Calculated properties

Q: What does r2SCAN ΔSCF give for a Ga atom (with a share of the trapped electrons; neighbours O at 1.84, 1.88 and 1.89 Å; nearest metal Zn at 2.56 Å; 1.67 Å from the defect) at an O vacancy holding one H (charge -1; as H on metal; the missing O was bonded to 1 Ga and 2 Zn; nearest metals Zn at 1.3 Å, Zn at 1.6 Å, Ga at 1.7 Å, In at 3.1 Å and Zn at 3.5 Å) in low-density amorphous InGaZnO4 (5.24 g/cm³) (remark: not checked against measurements; a learned potential made the glass; metals trap two of the electrons, and in HSE06 such forms are almost never as stable as charge +1; without the cell's charged background, about 0.2 eV higher per unit of positive charge)?
A: The core-level Ga 2p binding-energy shift (relative to its element's mean in the defect-free film) is -0.77 eV.

Q: What does r2SCAN+rVV10//rev-vdW-DF2 give for the reaction Ti(C6H6)2* → Ti(cyclo[CCHCHCHCHCH])(C6H6)* + H* on Si-terminated C54-TiSi2(111) precovered with 15.4 Si per nm² (simulation cell of 1.82 nm² in the surface plane) (remark: the same calculation in rev-vdW-DF2 missed its lab check on clean surfaces' barriers; the barrier may be too high, as the path starts above the reactants' lowest state; the layer is metastable; the barrier may be too low, as DFT didn't follow the whole path)?
A: The energy of the transition state relative to the gas-phase reactant is -0.90 eV.

Q: What does ωB97M-V/SMD//B3LYP-D4 give for the second TS of aqueous Si–N bond scission by the HF/H3O⁺ pair in Si(OH)3-N(CH3)2 (a molecular model of SiCN) (3 further explicit waters, etchant at 1 mol/L, its parts already together, associative path; at this point: Si-N breaks and H transfer)?
A: The Si-N Wiberg bond order (bond to the leaving group) is 0.07, the intrinsic atomic orbital charge on the central Si is 1.99 e and the intrinsic atomic orbital charge on the leaving N is -0.51 e.

Q: What does r2SCAN+rVV10 give for polar orthorhombic (Pca21) ZrO2 with La on 12.5% of the cation sites and compensating vacancies on 3.12% of the O sites, with the dopants clustered on neighbouring sites (stress-free, Zr28La4O62 cell, single domain, axis 1 the long one and 3 along the polarization as counted from fluorite) (remark: the polar phase is strongly distorted)?
A: The clamped-ion piezoelectric constant e33 is 0.49 C/m², the internal-strain part of the piezoelectric constant e33 is 0.74 C/m² and the clamped-ion elastic constant C33 is 412 GPa.

Q: What does r2SCAN ΔSCF on HSE06 geometries give for a Ga atom (bonded to 1 H at 1.83 Å and 4 N at 1.98 to 2.03 Å; bonded to the added H; 6.1 Å into the Al0.25Ga0.75N from the interface at the N face (000-1) of GaN) at interstitial H (charge -1; 5.4 Å into the Al0.25Ga0.75N from the interface at the N face (000-1) of GaN) in a stack of coherently strained Al0.25Ga0.75N on GaN(0001) (remark: atoms' shifts narrowly missed their lab check; one small model of the interface; the alloy is an ordered stand-in)?
A: The core-level Ga 2p binding-energy shift (relative to the same atom without the defect) is -0.73 eV.

Task: estimate the RPBE//rev-vdW-DF2 result for the reaction TaCp(CO)4* → Ta(cyclo[CCHCHCHCH])(CO)4* + H* on Si-terminated TaSi2(10-12) (remark: the surface itself rearranges; the reactant is unbound in this method, so this means little).
Answer: activation barrier from the adsorbed reactant 1.11 eV

Experiment gives LaIrGe3 (I4mm) a = 4.434 Å (single crystal, 300 K, single-crystal X-ray diffraction).
Task: estimate the DFT (r2SCAN) result for LaIrGe3 (I4mm).
Answer: lattice constant a 4.451 Å and lattice constant c 10.094 Å

Q: What does r2SCAN on r2SCAN+rVV10 geometries give for an O atom (in C6H18N3O3Sn; bonded to H and O; donating an H bond to O) of the adsorbed product of the step O-Sn(NMe2)3* + O3 → O-Sn(NMe2)2(NMeCH2-OOOH)* (earlier: Sn(NMe2)4 binds at O-H and loses NMe2 as HNMe2) on hydroxylated α-cristobalite SiO2(101) (single silanols, 4.9 OH/nm²) (at a coverage of 0.61/nm²) (remark: the product may have lower forms; less sure, as electrons probably drifted into a level that the hole pulls down)?
A: The Bader charge of O (with the core hole, counting its charge) is -0.39 e and the adsorbate's gain of Bader electrons with the core hole (which overstates the charge transfer) is 0.10.

Q: What does r2SCAN+rVV10 give for polar orthorhombic (Pca21) Hf0.5Zr0.5O2 with Lu on 6.25% of the cation sites and compensating vacancies on 1.56% of the O sites ((001)-oriented film, ε = 0% (biaxial), one Hf15Zr15Lu2O63 special quasirandom structure, monodomain, x1 along the long cell axis, x3 along P referenced to fluorite) (remark: not checked against measurements)?
A: The piezoelectric constant d33,f of a clamped film (along its normal) is -3.50 pm/V.

Q: What does DFT (PBEsol) give for the Σ21 (541)[-111] symmetric tilt grain boundary in bcc Mo (remark: the same calculation in r2SCAN missed its lab check)?
A: The grain boundary energy is 1.910 J/m².

Q: What does r2SCAN+rVV10//rev-vdW-DF2 give for MoO2 adspecies on the Si termination of Mo3Si(110) (remark: the same calculation in rev-vdW-DF2 missed its lab check)?
A: The adsorption energy (negative if bound) is -5.94 eV and the formation energy (against Mo(s), H2O(g) and H2(g)) is -1.50 eV.

Q: What does PBE0-D3(BJ)/SMD//B3LYP-D4 give for the HF-aided breaking of the Si-F bond of SiH3-F by H2O under aqueous conditions (with 3 extra explicit water molecules and 1 M etchant, via an associative route) (remark: this method missed its lab check)?
A: The Gibbs energy barrier at 25 °C (largest rise from the reactants or any minimum reached first) is 59.4 kJ/mol and the log10 of the Eyring rate per bond in s⁻¹ (25 °C, 1 mol/L of etchant) is 2.4.

Q: What does hybrid DFT (HSE06) give for a N–Si defect pair (N_Ge–Si_Ge) in diamond-cubic germanium (Fd-3m, no. 227) (at the measured lattice, charge +1, C3v symmetry, local vibrational mode: the 3rd highest of 4, shared by the defect's N and Si, 2-fold degenerate)?
A: The harmonic wavenumber (64-site cell, one k-point) is 332 cm-1.

Q: What does HSE06+rVV10 on r2SCAN+rVV10 geometries give for single Ca atom on free-standing pristine h-BN monolayer (remark: the same calculation in r2SCAN+rVV10 missed its lab check)?
A: The binding energy (at its deepest site, against the free atom, positive if bound) is 0.22 eV and the energy relative to the free atom (at the transition state for passing through) is 8.11 eV.

Task: estimate the DFT (r2SCAN) result for a Zn atom (bonded to 4 O; 2.85 Å from the defect) at interstitial H (charge +1; as a hydroxyl; nearest metals Ga at 2.4 Å, In at 2.6 Å, In at 2.6 Å, Zn at 2.7 Å and Zn at 2.9 Å) in amorphous In-Ga-Zn oxide (In:Ga:Zn = 1:3:6) (remark: not checked against measurements; a learned potential made the glass; without the cell's charged background, about 0.2 eV higher per unit of positive charge; with the core hole its sign may differ).
Answer: initial-state Zn 1s binding-energy shift (relative to its element's mean in the defect-free film) 0.21 eV and initial-state Zn 1s binding-energy shift (relative to the same atom without the defect) 0.12 eV

Q: What does transition-state theory on optB88-vdW//r2SCAN+rVV10 give for the reaction HfCp2Cl2 → C10H9Cl2Hf* + H* (by C-H scission; HfCp2Cl2 = dichlorobis(cyclopentadienyl)hafnium) at a full inhibitor layer of acetic acid (bound by AcOH → C2H3O2* + ½ H2; 7.6 per nm²), less one molecule per cell, on clean ruthenium (0001) surface (surface cell area 1.57 nm², p = 10 Pa) (remark: not checked against measurements; assumes that the H is carried off; with estimated vibrations)?
A: The log10 of the net rate per site in s⁻¹, ignoring competing reactions (150 °C) is -25.3, the log10 of the net rate per site in s⁻¹, ignoring competing reactions (250 °C) is -20.8 and the log10 of the net rate per site in s⁻¹, ignoring competing reactions (350 °C) is -17.7.

Task: estimate the transition-state theory on HSE06-D3(BJ)//r2SCAN+rVV10 result for the reaction SiH4(g) → SiH3* + H* (dissociative adsorption) at the two atoms of the upper terrace's last dimer (bare Si and bare Si) on 2×1-reconstructed Si(001) with rebonded SB steps, otherwise H-terminated (4.73 nm² slab cell) (remark: r2SCAN+rVV10 missed its lab check on barriers).
Answer: log10 of the rate of crossing the barrier in s⁻¹ (from the gas at 1 Torr, per free site, 400 °C) 3.2, log10 of the rate of crossing the barrier in s⁻¹ (from the gas at 1 Torr, per free site, 600 °C) 3.1, log10 of the rate of crossing the barrier in s⁻¹ (from the gas at 1 Torr, per free site, 800 °C) 3.1, log10 of the rate of crossing the barrier in s⁻¹ (from the gas at 1 Torr, per free site, 1000 °C) 3.2, log10 of the rate constant of crossing the barrier in s⁻¹ (from the adsorbed state, 400 °C) 9.2 and log10 of the rate constant of crossing the barrier in s⁻¹ (from the adsorbed state, 600 °C) 9.6

Q: What does rev-vdW-DF2 give for the reaction Rh(Cp)* → Rh* + (Cp)* on Si-terminated MnP-type RhSi(011) (axes b < a < c) (remark: this method missed its lab check; DFT didn't follow the whole path)?
A: The activation barrier from the adsorbed reactant is 1.83 eV.

Q: What does ωB97M-V//r2SCAN+rVV10 give for the reaction N-H* + Si2Cl6 → N-SiCl3* + SiHCl3 on a-Si3N4 with 4.3 NH2/nm² and 4.3 NH/nm² (lateral cell area: 1.16 nm²) (remark: r2SCAN+rVV10 missed its lab check on barriers; a higher saddle may lie on the way; includes a surface proton's move; its edge-sharing tetrahedra may be unusually reactive; one patch of a glass that a learned potential made; the slab has a lower form)?
A: The activation barrier (from the adsorbed state) is 0.82 eV.

Task: estimate the r2SCAN+rVV10 result for the reaction O-H* + Ti(OiPr)4 → O-Ti(OiPr)3* + iPrOH (first ligand exchange) on amorphous HfO2 surface bearing 6.7 OH groups per nm² (1.19 nm² slab cell) (remark: this method missed its lab check on barriers; one patch of a glass that a learned potential made).
Answer: overall barrier (largest rise from any state to a later one, desorption included) 1.48 eV

Q: What does r2SCAN + Boltzmann transport with a constant mean free path give for Ni2Ta3Si (Fd-3m, no. 227) (structure optimized with r2SCAN) (remark: not checked against measurements)?
A: The transverse orbital magnetoresistance Δρ/ρ (averaged over three axes, with field times mean free path at 100 T nm) is 6.7 %, the transverse orbital magnetoresistance Δρ/ρ (averaged over three axes, with field times mean free path at 1000 T nm) is 110 %, the longitudinal orbital magnetoresistance Δρ/ρ (averaged over three axes, with field times mean free path at 100 T nm) is 3.4 % and the longitudinal orbital magnetoresistance Δρ/ρ (averaged over three axes, with field times mean free path at 1000 T nm) is 35 %.

Q: What does r2SCAN+rVV10//rev-vdW-DF2 give for a CH3C adsorbate layer on Si-terminated PtSi(011), indexed with b < a < c (simulation cell of 1.58 nm² in the surface plane) (remark: not checked against measurements; the surface itself rearranges; at best metastable in rev-vdW-DF2; lies above a mixture of thinner and denser layers in rev-vdW-DF2; may be far too high, as forms that rebuild the surface were set aside)?
A: The mean formation energy per adsorbate (6.3 per nm², against CH4(g) and H2(g)) is 2.67 eV.

Task: estimate the a mean-field microkinetic model on optB88-vdW//rev-vdW-DF2 (worse than guessing on published processes) result for the Ir(acac)3–NH3–H2 thermal ALD process for Ir on Ir(111) (doses: 10 Pa for 2 s then 100 Pa for 10 s then 100 Pa for 10 s, with 5 s purges, acac: acetylacetonate) (remark: this model missed its lab check; the model has no sink for the precursor's carbon, so any that stays limits growth; self-limited growth, with solid C favoured).
Answer: net Ir growth per cycle (200 °C) 0.21 atoms/nm² and net Ir growth per cycle (300 °C) 0.54 atoms/nm²

Task: estimate the r2SCAN + Kubo-Greenwood on PBEsol geometries result for random substitution of carbon by oxygen in tungsten monocarbide (P-6m2, no. 187) (concentration 24% on the carbon sublattice, 11.8 per 100 sites overall, frozen ions, orientationally averaged) (remark: not checked against measurements).
Answer: residual resistivity 72.7 μΩ cm and residual resistivity per defect concentration 6.2 μΩ cm per % of sites

Task: estimate the rev-vdW-DF2//r2SCAN+rVV10 result for the removal of one surface atom as GeF4(g) on initially bare Si0.5Ge0.5(100), with buckled dimers (p(2×2)), after adsorbing 9.8 F per nm² (lateral cell area of 1.23 nm²) (remark: not checked against measurements; a rebuilt layer, which a real surface needn't reach; an upper bound; one random arrangement of the alloy).
Answer: removal energy (at the easiest site found, with any ligands taken from the surface) 5.75 eV

Task: estimate the transition-state theory on optB88-vdW//r2SCAN+rVV10 result for HfCl4 adsorbed on a full inhibitor layer of 1,3-diisopropylimidazol-2-ylidene (bound by IiPr → C9H15N2* + ½ H2; 1.3 per nm²), less one molecule per cell, on clean tungsten (110) surface (surface cell area 1.48 nm², p = 10 Pa) (remark: not checked against measurements; with estimated vibrations).
Answer: log10 of the equilibrium fractional coverage by the intact molecule, ignoring reactions (250 °C) 0.0

Q: What does rev-vdW-DF2 give for an adlayer of atomic Br on Si-terminated tetragonal MoSi2(112) (1.24 nm² cell) (remark: the surface itself rearranges; may be far too high, as forms that rebuild the surface were set aside)?
A: The work function (10.5 per nm²) is 5.25 eV and the mean Bader charge per adsorbate (10.5 per nm²) is -0.54 e.

Task: estimate the r2SCAN+rVV10 result for a surface Al atom (bonded to 9 Al, and to Al of the adsorbate; 0.1 Å above the adsorbate-free surface's top heavy atom) beside intact adsorbed AlCl3 on adsorbate-free Al(111) (at a coverage of 0.91/nm²).
Answer: shortest bond length Al-Al 2.81 Å, longest bond length Al-Al 2.88 Å and bond length Al-Al (to the adsorbate) 2.59 Å

Task: estimate the r2SCAN+rVV10//rev-vdW-DF2 result for CH3CH(CH2)OH* dissociation to CH3C(CH2)OH* + H* at the (111) surface of copper (remark: the same calculation in rev-vdW-DF2 missed its lab check).
Answer: activation barrier from the adsorbed reactant 0.75 eV

Q: What does r2SCAN+rVV10 give for the fluorinated rutile SnO2(110) surface (4.7 terminal and 4.7 bridging F per nm²) after adsorption of 6.2 HF per nm² (lateral cell area of 1.29 nm²) (remark: a rebuilt layer, which a real surface needn't reach; from a provisional projection; sensitive to the slab's thickness)?
A: The mean F-Sn ICOHP (added F bonded to 1 Sn) is -5.54 eV and the mean F-Sn bond order ICOBI (added F bonded to 1 Sn) is 0.52.

Q: What does harmonic transition-state theory on RPBE//rev-vdW-DF2 give for the reaction step IrF6* + Al(N(CH3)2)3* → IrF5* + Al(N(CH3)2)3F* on IrAl(110) with both Al and Ir in the terminating layer (remark: only an estimate, as no saddle converged)?
A: The log10 of the backward rate constant in s⁻¹ (300 °C, per site at unit coverages) is -4.9.

Task: estimate the PBEsol on r2SCAN geometries result for the C recoil in carbon (Fd-3m, no. 227) (struck atom bonded to 4 C, 42.8 eV transferred, single event, 184 atoms per cell, 0 K, initial momentum along [-1 -0.32 -0.49], 54° off the direction to a bonded atom, C lying 2.9 Å downrange at a lateral offset of 0.4 Å) (remark: not checked against measurements).
Answer: potential energy over the perfect crystal's (at the trajectory's highest frame) 33.62 eV